Calculated properties

When Ba3ZnON2 (space group P4/mmm) is calculated with r2SCAN+rVV10, the average volume per atom is 21.8 Å³/atom.
When natrotantite (Na₂Ta₄O₁₁) is calculated with an optimally tuned hybrid with spin-orbit coupling, the calculated band gap is 5.52 eV. Measurements on it find a band gap of 4.1 eV (powder, UV-vis diffuse reflectance).
When Cd₃₁Be₈RhTe₄₀ (space group P1, triclinic) is calculated with r2SCAN+rVV10, the ΔEf is -0.47 eV per atom.
When the (1 1 1̄) surface plane of MnGa₂F₆ (space group C2/c, monoclinic) is calculated with r²SCAN, the surface formation energy is 0.56 J m-2.